| crystal | symmetry | case | theory | remark | result | experimental value |
|---|---|---|---|---|---|---|
| Y2RhNi | P4/mmm | - | PET-OMat-S (machine-learned potential) | - | energy of formation -0.61 eV per atom | - |
| elpasolite-type AlNaCs2F6 | - | (001) in-plane biaxial strain of +1% | r2SCAN meta-GGA | without LO-TO splitting | top optical phonon 531 cm⁻¹ | - |
| Cs2Rb2K3NaS4 | Fmm2 | - | PET-OMat-S (machine-learned potential) | - | volume 35.1 Å³ per atom | - |
| AuK2H5 | I4mm, No. 107 | - | PBEsol+D3 | - | hole mass (harmonic mean over directions) 2.119 m_e; shear modulus (Hill average) 8.10 GPa; Young's modulus (Hill average) 20.87 GPa; elastic constant C11 25.29 GPa; elastic constant C12 12.13 GPa | - |
| TlCs2PO4 | Imm2, No. 44 | - | AM05 | - | mean electronic relative permittivity 3.267; long-wavelength refractive index (mean over directions) 1.808 | - |
| HfZrN | Pmn21 | - | GGA-PBEsol | - | resistivity at 300 K 27.7 μΩ cm | - |
| Ca2H2BrI | P4mm, No. 99 | - | GGA-PBEsol | - | volume 21.0 Å³ per atom | - |
| GaPdZrLi | F-43m, No. 216 | - | GGA-PBEsol | - | computed smallest direct gap 1.233 eV | - |
| Ir4ZrMg3 | Im-3m, No. 229 | - | GGA-PBEsol | - | lowest optical phonon at the zone centre (negative if imaginary) 69.66 cm⁻¹; electron-phonon coupling constant λ 0.120; electrons' mean free path at 300 K 31.74 nm | - |
| NbGaBa2O6 | Fm-3m, No. 225 | (111) in-plane biaxial strain of -1.5% | r2SCAN+D3(BJ)-ATM | - | lowest optical phonon at the zone centre (negative if imaginary) 131.5 cm⁻¹; mean electronic relative permittivity 4.704; long-wavelength refractive index (mean over directions) 2.169; birefringence (extraordinary less ordinary index) 0.012 | - |
| Al3Cu2CoCa3Sr3 | Cm, No. 8 | - | WC | doubtful: it includes the strain energy of another functional's geometry | energy of mixing from SrCaCuAl and SrCaCoAl in the R3m structure 0.171 meV/atom | - |
| AlGaAs2 | P3m1, No. 156 | - | GGA-PBEsol | - | computed smallest direct gap 0.695 eV | - |
| ZrPd2Zn | P63/mmc | - | GGA-PBEsol | - | resistivity at 300 K 21.9 μΩ cm | - |
| SnTaV2 | Cmcm, No. 63 | (001) in-plane biaxial strain of -2.25% | PBEsol+DMFT | - | largest lasting moment of a d shell in the paramagnet 0.411 μB; largest instantaneous moment of a d shell 1.934 μB; mass enhancement of the quasiparticles 1.450 | - |
| SrGaN | P4/nmm | - | r2SCAN meta-GGA | - | lowest optical phonon at the zone centre (negative if imaginary) 56.02 cm⁻¹ | - |
| GaPS2Se2 | P1, No. 1 | - | r2SCAN meta-GGA | - | hole mass (harmonic mean over directions) 0.778 m_e; shear modulus (Hill average) 17.09 GPa; Young's modulus (Hill average) 41.62 GPa; Poisson's ratio (Hill average) 0.218; longitudinal speed of sound in a polycrystal 3.624 km/s | - |
| Na2KP | R3m, No. 160 | - | PET-MAD-S 1.6 (machine-learned potential) | - | lowest optical phonon at the zone centre (negative if imaginary) 72.55 cm⁻¹ | - |
| α-potassium acid fluoride | I4/mcm, No. 140 | - | GGA-PBEsol | - | lattice constant a 5.616 Å; lattice constant c 6.733 Å; density 2.443 g/cm³; mean distance to the nearest neighbour 1.544 Å | a = 5.67, c = 6.81 Å (diffraction), density = 2.37 g/cm³ (α, relative density) |
| Mg4KPAs2 | P4/mmm, No. 123 | - | optPBE-vdW | - | hole mass (harmonic mean over directions) 0.639 m_e; shear modulus (Hill average) 12.33 GPa; Young's modulus (Hill average) 32.47 GPa; elastic constant C11 85.53 GPa; elastic constant C12 13.65 GPa | - |
| Bi3Cd4Cs | P4/mmm, No. 123 | - | HSE06 hybrid DFT | - | volume 34.6 Å³ per atom | - |
| Ge2Sn2Si3C | Amm2, No. 38 | - | GGA-PBEsol | - | bulk modulus 77 GPa | - |
| CuBr3 | R-3m, No. 166 | - | vdW-DF3-opt2 | - | computed band gap 0.00 eV | - |
| Bi2BaO4 | C2/m, No. 12 | (100) in-plane biaxial strain of +2.4% | r2SCAN+D3(BJ) | - | lowest optical phonon at the zone centre (negative if imaginary) 36.22 cm⁻¹ | - |
| Ba2GaVO6 | Fm-3m | - | DFT-LDA | doubtful | hole mass (harmonic mean over directions) 1.289 m_e | - |
| PtMnBr6 | R-3, No. 148 | - | LDA+U | - | mean electron mass 1.46 electron masses | - |
| Li2KF3 | I4/mmm, No. 139 | - | SevenNet-l3i5 (machine-learned potential) | - | energy of formation -2.89 eV per atom | - |
| rhodium aluminide (RhAl) | P4/mmm, No. 123 | - | LAK | - | volume 13.6 Å³ per atom | - |
| D022 Pd3Nb | I4/mmm, No. 139 | +5.4% shear deformation between [110] and [001] | revTPSS | - | density of states within about 0.2 eV of the Fermi level 0.463 states/eV per atom; mean Fermi velocity 4.560 10⁵ m/s | - |
| ScCsS2 | P-3m1, No. 164 | - | PET-OMat-S+D3(BJ) (machine-learned potential) | - | elastic constant C44 24.28 GPa; Poisson's ratio (Hill average) 0.258; longitudinal speed of sound in a polycrystal 4.680 km/s; transverse speed of sound in a polycrystal 2.674 km/s; elastic Debye temperature 301.1 K | - |
| NbTaLu2O8 | P2, No. 3 | - | GGA-PBEsol | - | longitudinal speed of sound in a polycrystal 5.334 km/s; transverse speed of sound in a polycrystal 2.810 km/s; elastic Debye temperature 412.2 K | - |
| TaNb3Ni4Ga4 | P-43m | - | GGA-PBEsol | - | shear modulus (Hill average) 90.48 GPa; Young's modulus (Hill average) 231.7 GPa; highest zone-centre vibration of the computed cell 278.4 cm⁻¹; energy of mixing from TaNiGa and NbNiGa in the F-43m structure -0.230 meV/atom; Poisson's ratio (Hill average) 0.281; longitudinal speed of sound in a polycrystal 5.798 km/s | - |
| thortveitite-type Ca2As2O7 | C2/m | - | evGW0@r2SCAN | - | computed smallest direct gap 7.190 eV | - |